DFT results

With DFT (PBEsol), we obtain for Tl₂ZrBr₅I [I4mm] an ε_∞ (isotropic average) of 4.883 and a polarization-averaged long-wavelength refractive index of 2.210. Calculations on Mg₄GeSe₄S [Cm] with DFT (r2SCAN) yield an ε_∞ (isotropic average) of 9.452 and a polarization-averaged long-wavelength refractive index of 3.074. With r²SCAN+D3(BJ), we obtain for ordered Mg₀.₅Hg₀.₂₅Zn₀.₂₅Te₀.₇₅Se₀.₂₅ [Pm] (remark: doubtful) an ε_∞ (isotropic average) of 6.843 and a polarization-averaged long-wavelength refractive index of 2.616. Calculations on KH₂N [P2₁/m] with r²SCAN+D4 yield an ε_∞ (isotropic average) of 2.558 and a polarization-averaged long-wavelength refractive index of 1.599. With DFT (PBEsol), we obtain for CsBaAs [P4/nmm] (remark: doubtful) an ε_∞ (isotropic average) of 7.082 and a polarization-averaged long-wavelength refractive index of 2.661. Calculations on vacancy-ordered double perovskite Cs₂SnBr₆ [Fm3̄m] with PBEsol+D3(BJ)-ATM (remark: doubtful) yield an ε_∞ (isotropic average) of 4.014 and a polarization-averaged long-wavelength refractive index of 2.003. When ZnO (wurtzite, P63mc) is measured, the electronic permittivity is 3.75. When ZnO (zincite, P63mc) is measured, the refractive index is 2 and the size of the birefringence is 0.016 (at 589 nm, uniaxial positive). Calculations on rock-salt ZnO [Fm-3m] with r²SCAN+D4 yield an ε_∞ (isotropic average) of 4.739, a polarization-averaged long-wavelength refractive index of 2.177 and an optical birefringence (extraordinary minus ordinary) of 0.000. Calculations on Al₂SiS [I4̄2d] with DFT (r2SCAN) yield an ε_∞ (isotropic average) of 8.694 and a polarization-averaged long-wavelength refractive index of 2.949. Experiment gives BeSe (F-43m) an electronic permittivity of 6.1. Calculations on BeSe [P4₂/mnm] with r²SCAN+D3(BJ) yield an ε_∞ (isotropic average) of 5.367, a polarization-averaged long-wavelength refractive index of 2.317 and an optical birefringence (extraordinary minus ordinary) of -0.028. With DFT (PBEsol), we obtain for Li₂ThSnSe₄ [P2/m] ((001) plane strained biaxially by -2%) (remark: doubtful) an ε_∞ (isotropic average) of 9.689 and a polarization-averaged long-wavelength refractive index of 3.113. Calculations on ordered In₀.₇₅Al₀.₂₅P [R3m] ([112̄0], [0001] shear strain component = +1.5%) with DFT (PBEsol) (remark: doubtful) yield an ε_∞ (isotropic average) of 10.34 and a polarization-averaged long-wavelength refractive index of 3.216. With r²SCAN+D3(BJ)-ATM, we obtain for Sc₄La₃BiO₁₂ [P1] (+2% equibiaxial strain in (001), other strain components zero) an ε_∞ (isotropic average) of 4.784 and a polarization-averaged long-wavelength refractive index of 2.187. Calculations on ordered In₀.₄Al₀.₆P₀.₈As₀.₂ [Imm2] with DFT (r2SCAN) yield an ε_∞ (isotropic average) of 8.421 and a polarization-averaged long-wavelength refractive index of 2.902. With DFT-LDA, we obtain for ordered Cs₀.₅K₀.₅O [C2/c] an ε_∞ (isotropic average) of 3.064 and a polarization-averaged long-wavelength refractive index of 1.750. Calculations on KHBr2 [C2/c] with DFT (r2SCAN) yield an ε_∞ (isotropic average) of 2.519 and a polarization-averaged long-wavelength refractive index of 1.587. Calculations on SrO3 [Aea2] (+3% shear strain between [100] and [010]) with BLYP yield an ε_∞ (isotropic average) of 2.986 and a polarization-averaged long-wavelength refractive index of 1.728. Calculations on Sr₂Ag₂AsPO₈ [Amm2] with AM05 yield an ε_∞ (isotropic average) of 3.553 and a polarization-averaged long-wavelength refractive index of 1.885. Calculations on Li2CaMgBr4Cl2 [P1] with r²SCAN+D3(BJ) yield an ε_∞ (isotropic average) of 3.040 and a polarization-averaged long-wavelength refractive index of 1.744. Calculations on HfTi₂Pt₄Sb₄ [I4̄2m] with DFT (PBEsol) (remark: doubtful) yield an ε_∞ (isotropic average) of 18.82, an isotropic average of the lattice thermal conductivity tensor at room temperature of 9.974 W m⁻¹ K⁻¹, a basal-plane (⊥ c) lattice thermal conductivity at room temperature of 9.931 W m⁻¹ K⁻¹, a lattice thermal conductivity parallel to c (300 K) of 10.06 W m⁻¹ K⁻¹, an average lattice thermal conductivity of the isotopically pure crystal at room temperature of 10.05 W m⁻¹ K⁻¹ and a polarization-averaged long-wavelength refractive index of 4.339. With DFT (PBEsol), we obtain for ordered NaCl₀.₇₅Br₀.₂₅ [Pm3̄m] an ε_∞ (isotropic average) of 2.656, a polarization-averaged long-wavelength refractive index of 1.630 and an optical birefringence (extraordinary minus ordinary) of 0.000. With DFT (PBEsol), we obtain for Ag₃SnF₇ [Cm] (remark: doubtful) an ε_∞ (isotropic average) of 3.482 and a polarization-averaged long-wavelength refractive index of 1.866. Calculations on NaLiCdO2 [P3m1] (+3% biaxial strain in the (11-20) plane, other dimensions held) with DFT (PBEsol) (remark: doubtful) yield an ε_∞ (isotropic average) of 4.619 and a polarization-averaged long-wavelength refractive index of 2.149. With DFT-LDA, we obtain for CsSrH2F [P4/mmm] (on the lattice of CsCaH2F) an ε_∞ (isotropic average) of 3.341, a polarization-averaged long-wavelength refractive index of 1.828 and an optical birefringence (extraordinary minus ordinary) of -0.002. Calculations on Cs₂AuAs [Cmcm] (+1.5% equibiaxial strain in (001), other strain components zero) with DFT (r2SCAN) (remark: doubtful) yield an ε_∞ (isotropic average) of 6.256 and a polarization-averaged long-wavelength refractive index of 2.501.